{"formula": "ordered In0.5Al0.5N", "sg": "P3m1, trigonal", "case": "+3% [0001] uniaxial strain, lateral dimensions fixed", "xc": "BLYP+D3", "calculated band gap [eV]": 0.36, "expt.": "In0.5Al0.5N (alloy, wurtzite, P63mc): optical gap = 2.56 eV (film, sputtered on sapphire, degenerate n-type 10^20-10^21 cm-3, Burstein-Moss shifted)"}
{"formula": "NbMo3C2N2", "sg": "P3m1, trigonal", "xc": "GGA-PBE", "bulk modulus [GPa]": 330}
{"formula": "Sn2ZrMo2S10", "sg": "P-3m1", "xc": "rVV10", "net spin moment [Bohr magnetons per atom]": 0.02}
{"formula": "ordered W0.5Mo0.5STe", "case": "free-standing 2D crystal", "xc": "r²SCAN", "electron affinity (EA) [eV]": 3.88}
{"formula": "BaLaSi4", "sg": "P2/m, monoclinic", "xc": "PET-OMAD-S (machine-learned potential)", "heat of formation [eV/atom]": -0.49}
{"formula": "1T-HfSe2", "sg": "P-3m1", "xc": "PET-OMat-S+D3(BJ) (machine-learned potential)", "elastic constant C44 [GPa]": 16.83, "ν_VRH": 0.209}
{"formula": "Hf2SnGeO8", "sg": "Cmmm", "case": "+1% biaxial strain in the (001) plane", "xc": "MACE-MPA-0 (machine-learned potential)", "V/N [Å3/atom]": 12.1}
{"formula": "ZrNF", "sg": "F-43m, cubic", "case": "-1% axial strain in the [001] direction", "xc": "HSE06@PBE", "calculated smallest direct gap [eV]": 5.456}
{"formula": "ordered LiIn0.5Al0.5", "sg": "Fm-3m, cubic", "case": "in the unit cell of Li2AgAl", "xc": "GGA-PBE", "remark": "without LO-TO splitting", "highest optical phonon frequency at Γ [cm⁻¹]": 395}
{"formula": "SrPd2Ge2", "sg": "I4/mmm, tetragonal", "case": "in the unit cell of SrNi2Ge2", "xc": "PW91", "density of electronic states g(E) within roughly 0.2 eV on either side of the Fermi level [states/eV per atom]": 0.585}
{"formula": "ordered Zr0.5Ti0.5Si0.5Ge0.5", "sg": "Pmm2, orthorhombic", "case": "-3% axial strain in the [100] direction", "xc": "WC", "density of electronic states g(E) within roughly 0.2 eV on either side of the Fermi level [states/eV per atom]": 0.527, "Fermi-surface average of v_F [10⁵ m/s]": 3.748}
{"formula": "ZnAl2SnO6", "sg": "P-3m1", "xc": "DFT-LDA", "remark": "doubtful: it includes the strain energy of another functional's geometry", "heat of formation [eV/atom]": -2.40}
{"formula": "Sc2H3P3O9", "sg": "P6_3/m, hexagonal", "case": "under biaxial strain of +1.2% in the (0001) plane", "xc": "SevenNet-0 (machine-learned potential)", "V/N [Å3/atom]": 14.8, "expt.": "unstrained Sc2H3P3O9 (P63/m): volume = 13.52 Å³/atom (293 K, diffraction)"}
{"formula": "NbVGa6", "sg": "C2/m, monoclinic", "xc": "DFT-LDA", "remark": "doubtful: it includes the strain energy of another functional's geometry", "heat of formation [eV/atom]": -0.29}
{"formula": "Hf3NbO8", "sg": "Pm-3m, cubic", "case": "external pressure of 4.5 GPa", "xc": "LDA (VWN)", "calculated band gap [eV]": 0.00}
{"formula": "ZrWSi4", "sg": "Amm2, orthorhombic", "xc": "PET-OMat-S (machine-learned potential)", "bulk modulus [GPa]": 146}
{"formula": "wurtzite GaN", "sg": "P63mc", "case": "at 6 GPa", "xc": "PBE0@PBE", "calculated smallest direct gap [eV]": 3.843, "expt.": "GaN (P63mc) at ambient pressure: band gap = 3.44 eV (direct)"}
{"formula": "Ga2PF", "sg": "R3m, rhombohedral", "xc": "rev-vdW-DF2", "heat of formation [eV/atom]": -1.00}
{"formula": "TaSiC2", "sg": "R3m", "xc": "DFT-LDA", "density of electronic states g(E) within roughly 0.2 eV on either side of the Fermi level [states/eV per atom]": 0.394, "Fermi-surface average of v_F [10⁵ m/s]": 3.703}
{"formula": "rock salt MgTe", "case": "+2% axial strain in the [111] direction", "xc": "PET-OMAD-S+D3(BJ) (machine-learned potential)", "V/N [Å3/atom]": 24.7, "expt.": "unstrained MgTe (P63mc): volume = 33.00 Å³/atom (diffraction)"}
{"formula": "Nb3Br8", "case": "free-standing 2D crystal", "xc": "r²SCAN", "WF [eV]": 4.35}
{"formula": "Zr4Nb2C3N3", "sg": "P-3m1", "xc": "PET-OMat-S (machine-learned potential)", "remark": "without LO-TO splitting", "highest optical phonon frequency at Γ [cm⁻¹]": 614}
{"formula": "Mg2AlNbO6", "sg": "R3, rhombohedral", "case": "R3-type order, 23% pairs of dissimilar atoms", "xc": "WC", "remark": "doubtful: it includes the strain energy of another functional's geometry", "energy difference ΔE with respect to the R3 arrangement having 46% dissimilar-atom pairs [meV/atom]": 21.78}
{"formula": "RhCu", "sg": "P-6m2, hexagonal", "case": "under biaxial strain of +1% in the (0001) plane", "xc": "SCAN", "density of electronic states g(E) within roughly 0.2 eV on either side of the Fermi level [states/eV per atom]": 1.016, "Fermi-surface average of v_F [10⁵ m/s]": 3.621, "electron spin polarization in an energy window around E_F [%]": -41.28, "maximum site-projected spin moment [μB]": 0.479, "energy relative to the unstrained structure [meV/atom]": 1.937, "average in-plane stress (σ_xx + σ_yy)/2 (tensile > 0) [GPa]": 4.058}